compound; space group; case; method; result; experiment
L12 TiRh₃; -; -; PBE; "density of states within about 0.2 eV of the Fermi level 0.924 states/eV per atom; mean Fermi velocity 4.020 10⁵ m/s"; -
CaTaFe4; F-43m; -; PBEsol; energy of formation 0.12 eV/atom; -
Ba2AgO6I; Fm-3m; -; MACE-MPA-0 (machine-learned potential); bulk modulus 67 GPa; -
tetragonal Sr₂HfNbO₆; P4/mmm; -; MACE-MPA-0 (machine-learned potential); bulk modulus 162 GPa; -
tetragonal trimolybdenum phosphide; I4̄2m; -3.6% biaxial strain in the (001) plane; r²SCAN; volume 14.0 Å³/atom; unstrained Mo3P (I-42m): volume 14.46 Å³/atom (173 K, diffraction)
tetragonal ordered In₀.₅Sc₀.₅N; P4/mmm; -; PBEsol; "shear modulus (Hill average) 120.8 GPa; Young's modulus (Hill average) 300.2 GPa; elastic constant C11 381.9 GPa; elastic constant C12 83.37 GPa; elastic constant C13 127.2 GPa"; -
GeSi3; R3m; -1% biaxial strain in the (0001) plane; Tersoff (force field); volume 20.3 Å³/atom; -
trigonal ordered ZrS₀.₅SeTe₀.₅; P3m1; -; PBE+D3(BJ); "density 5.590 g/cm³; mean distance to the nearest neighbour 2.689 Å; lattice constant a 3.667 Å; lattice constant c 12.76 Å; mean distance from the Zr site to its 6 nearest neighbours 2.724 Å"; -
ZrSnSe₄; -; free-standing 2D crystal, +1% uniaxial strain in its plane, at right angles to a shortest lattice vector; optB88-vdW; work function 6.23 eV; -
WMoS4; P-6m2; -1.5% biaxial strain in the (0001) plane; PBE+D3(BJ); lowest optical phonon at the zone centre (negative if imaginary) 34.61 cm⁻¹; -
tetragonal ordered W₀.₇₅Mo₀.₂₅O₃; P4; -1% uniaxial strain along [001]; SevenNet-l3i5 (machine-learned potential); "energy relative to the unstrained cell 0.850 meV/atom; uniaxial stress, positive in tension -1.999 GPa"; -
rhombohedral HgB₂TiO₆; R3̄; -1.5% biaxial strain in the (0001) plane; MACE-MPA-0 (machine-learned potential); "energy relative to the unstrained cell 4.178 meV/atom; mean in-plane stress, positive in tension -4.096 GPa"; -
tetragonal CuCo₄Ni₃; P4̄m2; -; PET-OMat-S (machine-learned potential); energy of formation 0.03 eV/atom; -
Al6PAs5; Pm; -; rSCAN; theoretical smallest direct gap 1.766 eV; -
monoclinic CoNiGeSi; Pm; +1% biaxial strain in the (001) plane; PET-OMat-S (machine-learned potential); "energy relative to the unstrained cell 1.814 meV/atom; mean in-plane stress, positive in tension 2.324 GPa"; -
orthorhombic ordered Ge₀.₅Si₀.₅O₂; Cmmm; at 3 GPa; mBJ; theoretical smallest direct gap 4.978 eV; -